Calculated properties

According to PET-MAD-S 1.6 (machine-learned potential), trigonal ZnCdTe2 in P3m1, trigonal has a formation energy of -0.6 eV/atom.

At the RPBE level, monoclinic Pb2Au4AsP2Sb in Cm, monoclinic (remark: doubtful: it includes the strain energy of another functional's geometry) shows a mixing energy relative to Au4Pb2P3Sb and Au4Pb2As3Sb in the Cm structure of -2.756 meV atom⁻¹.

At the PBEsol level, a neutral Al interstitial in Cu2InAlSe4 in I-4 (32-atom cell, from the pure elements) shows a ΔEf of 2.3 eV.

According to PBE+D3, monoclinic Ge6SnC in Cm, monoclinic has a near-Fermi-level density of states (DOS, window half-width ≈ 0.4 eV) of 0.104 states/eV per atom.

At the revTPSS level, neutral tantalum on the molybdenum site (Ta(Mo)) in rhombohedral MoWTaN3 in R3, rhombohedral (24 atoms per supercell, pure elements as reference) (remark: doubtful: it includes the strain energy of another functional's geometry) shows a ΔEf of -1.8 eV.

At the r2SCAN level, the (11-20) surface of Sn2SSe in R-3m (8.3 Å film) shows an electron affinity (EA) of 3.7 eV.

At the PBE level, a neutral silicon monovacancy (V(Si)) (next to 4 Ge) in trigonal GeSi2C2Sn in P3m1, trigonal (36-atom supercell) shows a near-Fermi-level density of states (DOS, window half-width ≈ 0.4 eV) of 0.115 states/eV per atom.

At the SevenNet-0 (machine-learned potential) level, a neutral tellurium monovacancy (V(Te)) (site 3 of 7) in trigonal Mo4STe7 in P3m1, trigonal (36 atoms per supercell, pure elements as reference) (remark: doubtful: it includes the strain energy of another functional's geometry) shows a ΔEf of 2.0 eV.

At the PBEsol level, a (100)-oriented surface of orthorhombic zirconia (ZrO2) in Pca21, orthorhombic (slab thickness = 7.9 Å) shows an IP of 7.3 eV.

At the PBEsol level, tetragonal SnSi2Ge3 in I-4m2, tetragonal shows a Voigt–Reuss–Hill shear modulus of 46.00 GPa, a Hill Young's modulus EH of 113.4 GPa, an elastic tensor component C11 of 139.6 GPa, an elastic tensor component C12 of 24.03 GPa and an elastic tensor component C13 of 47.76 GPa.

According to MACE-MPA-0 (machine-learned potential), monoclinic GaIn3Sb3P in Pm, monoclinic has a compression modulus of 46 GPa.

At the PBE level, the orthorhombic Sn4Pt (001) surface in Ccce, orthorhombic (slab thickness = 13.1 Å) shows a theoretical band gap of 0.0 eV. Experimentally, bulk Sn4Pt (orthorhombic Sn4Pt type, Ccce) has a band gap of 0 eV (metallic, no gap).

According to PBEsol, a nitrogen substitutional on oxygen (N(O)) (next to 1 Si) in orthorhombic SnSiO4 in Cmmm, orthorhombic (biaxial ε∥ = +0.8% on (001) ≡ {001}_tet, doping level 1/16) (remark: doubtful) has a largest local spin magnetic moment μ_spin of 0.499 μ_B.

According to PBE+D4, the trigonal Al2SrSi2 (11-20) surface in P-3m1, trigonal (slab thickness = 6.3 Å) (remark: doubtful: it includes the strain energy of another functional's geometry) has a surface formation energy of 1.0 J m-2.

At the PET-OMat-S (machine-learned potential) level, Hf4Nb2C3N3 in Pm shows a Voigt–Reuss–Hill shear modulus of 151.1 GPa and a Hill Young's modulus EH of 377.5 GPa.

At the PBE level, rhombohedral C3Si5 in R3m, rhombohedral shows a near-Fermi-level density of states (DOS, window half-width ≈ 0.2 eV) of 0.188 states/eV per atom.